Calculated properties

Q: What does LDA+SOC give for Pt8NiPd in P4/m (-1.6% biaxial strain in the (001) plane)?
A: The density of states within about 0.2 eV of the Fermi energy is 1.655 states/eV per atom, the largest on-site spin moment is 0.355 μB and the max. abs. orbital moment on a single atom is 0.032 μB.

Q: What does r²SCAN+D3(BJ) give for BaBi2O4 in C2/m (+2.4% biaxial strain in the (100) plane)?
A: The longest Ba bond length in the first coordination shell is 3.001 angstrom and the (100) out-of-plane strain is -1.117 %.

Q: What does PET-OMat-S (machine-learned potential) give for CoNi2Ga in P4/mmm?
A: The bulk elastic modulus is 175 GPa.

Task: estimate the DFT (r2SCAN) result for ordered Cs0.5Rb0.25K0.25H in Cmmm.
Answer: calculated density 2.808 g/cc, mean distance to the closest neighbouring atom 3.049 angstrom, unit-cell parameter a 8.697 angstrom, unit-cell parameter b 12.34 angstrom, c 4.345 angstrom and average nearest-neighbor distance around Rb (CN = 6) 3.127 angstrom

Q: What does MS-B86bl give for Ti2GaN in R3m?
A: The computed band gap Eg is 0.00 eV.

Q: What does PBEsol+SOC give for MgRuAl in Pmmm?
A: The density of states within about 0.4 eV of the Fermi energy is 0.515 states/eV per atom, the largest on-site spin moment is 0.192 μB and the max. abs. orbital moment on a single atom is 0.023 μB.

Q: What does hybrid DFT (HSE06) give for TaCu in P4/nmm (remark: doubtful: the cell is unstable against strain in DFT)?
A: The elastic tensor component C11 is 55.62 GPa, the elastic tensor component C12 is 309.6 GPa, the elastic tensor component C13 is 148.7 GPa, the elastic tensor component C33 is 266.9 GPa and the elastic tensor component C44 is 69.67 GPa.

Q: What does DFT (r2SCAN) give for CaZn7O8 in P3m1 (+2.25% biaxial strain in the (10-10) plane)?
A: The c is 5.368 angstrom, the calculated density is 5.155 g/cc, the mean distance to the closest neighbouring atom is 1.988 angstrom, the shortest center-to-vertex distance in the Zn coordination polyhedron is 1.949 angstrom, the longest Zn bond length in the first coordination shell is 2.024 angstrom and the (10-10) out-of-plane strain is -2.722 %.

Task: estimate the PET-OMat-S (machine-learned potential) result for ordered Sc0.75In0.25N in Pm-3m (at 6 GPa).
Answer: orientation-averaged phonon thermal conductivity at 300 K 19.25 W/mK and lattice thermal conductivity (κxx + κyy + κzz)/3 at 300 K with one isotope per element 19.26 W/mK

Q: What does r²SCANh give for Cd2Zn3Se4Te in R3m?
A: The computed band gap Eg is 0.84 eV.

Q: What does DFT (r2SCAN) give for CaAg2S2 in P-3m1 (remark: doubtful)?
A: The static k value is 14.5.

Q: What does DFT (r2SCAN) give for Na2MgHgF6 in R3 (+1% uniaxial strain along [1-100])?
A: The unit-cell parameter a is 5.655 angstrom, the c is 14.48 angstrom, the calculated density is 4.817 g/cc, the mean distance to the closest neighbouring atom is 2.073 angstrom, the shortest center-to-vertex distance in the Na coordination polyhedron is 2.221 angstrom and the longest Na bond length in the first coordination shell is 2.385 angstrom.

Q: What does hybrid DFT (HSE06) give for LiAlO2 in P41212?
A: The computed band gap Eg is 6.56 eV.

Task: estimate the optPBE-vdW result for ordered Hg0.75Zn0.25Se0.75Te0.25 in R3m.
Answer: elastic tensor component C44 11.52 GPa, highest Gamma-point phonon wavenumber of the calculated cell 181.2 1/cm, VRH Poisson's ratio 0.357, longitudinal sound velocity vl (polycrystalline) 2.866 km s⁻¹, shear sound speed (polycrystalline) 1.352 km s⁻¹ and Debye temperature from elastic constants 144.5 K

Q: What does PET-OMat-S (machine-learned potential) give for Ba2TaVN6 in Amm2?
A: The formation energy per atom is -0.86 eV atom⁻¹.

Experiment gives unstrained ZnSiO3 (C2/c) a volume of 11.05 Å³/atom (diffraction).
Task: estimate the MS1 result for ilmenite-type ZnSiO3 in R-3 (-1.5% uniaxial strain along [1-100]) (remark: doubtful: the cell isn't fully relaxed).
Answer: volume per atom 9.1 Å³ per atom

Task: estimate the DFT-PBEsol result for TiCu2Al in Fm-3m.
Answer: ρ(300 K) 16.4 μΩ-cm

Task: estimate the DFT (r2SCAN) result for NaBiHf2O6 in R3 (+3% uniaxial strain along [11-20]).
Answer: strain energy per atom 7.154 meV/atom and tension-positive uniaxial stress 5.733 GPa

Q: What does MS-PBEl give for PdMn7 in Fm-3m (remark: doubtful)?
A: The volume per atom is 15.3 Å³ per atom.

Task: estimate the DFT (r2SCAN) result for V8Ir in I4/mmm.
Answer: volume per atom 13.2 Å³ per atom

Experimentally, HgS (F-43m) has an optical gap of 0.54 eV (film, absorption edge from transmission and reflection).
Q: What does DFT-PBEsol give for β-HgS in F-43m?
A: The computed band gap Eg is 0.00 eV.

Task: estimate the HISS result for La2Rh4NiPdB2 in I4/mmm.
Answer: computed band gap Eg 0.00 eV

Task: estimate the MACE-MPA-0 (machine-learned potential) result for Mg2HgZnTe4 in Pmm2 (+0.8% biaxial strain in the (100) plane).
Answer: volume per atom 34.4 Å³ per atom

Q: What does DFT (r2SCAN) give for Ga2GeTe4 in C2/m (on the lattice of Sc2GeTe4)?
A: The density of states within about 0.2 eV of the Fermi energy is 0.338 states/eV per atom.